- trigonal lanthanum scandium telluride (LaScTe₃) (P3m1, trigonal): PBE+D3(BJ) length of lattice vector a 4.564 angstrom, lattice parameter c 10.49 angstrom, theoretical density 4.972 g/cm3, average nearest-neighbor distance 2.890 angstrom, average interlayer spacing 10.49 angstrom
- WCo (P-6m2), (11-20) surface, 8.1 Å film: DFT-PBEsol electron work function 4.28 eV
- hexagonal cadmium sulfide (P6₃/mmc, hexagonal), (112̄0)-oriented surface, 3.8-Å-thick slab: DFT-PBE ionisation energy 6.33 eV [expt.: CdS (P63mc): ionisation energy 7.21 eV]
- monteponite (cadmium oxide): DFT (r2SCAN) calculated HOMO-LUMO gap 0.088 eV
- 2H-molybdenum ditelluride (P6₃/mmc, hexagonal): vdW-DF-cx (remark: doubtful: it includes the strain energy of another functional's geometry) E_form -0.21 eV/atom [expt.: MoTe2 (P21/m): formation enthalpy -84 kJ/mol (powder, 298.15 K, quoted from O'Hare and Hope)]
- chalcopyrite MgSnAs₂ (I4̄2d, tetragonal), neutral point defect V_As, simulation box of 32 atoms: hybrid DFT (HSE06) (remark: doubtful) total magnetic moment per cell 1 Bohr magnetons
- trigonal titanium tin tantalum sulfide (TiSnTaS₆) (P3m1, trigonal), neutral point defect V_S (site 3 of 6), relative to the pure elements, supercell of 36 atoms: PBE+D3(BJ) E_f 3.34 eV
- zinc-blende indium antimonide: DFT-PBE V/N 36.9 A^3/atom [expt.: volume 33.85 Å³/atom (diffraction)]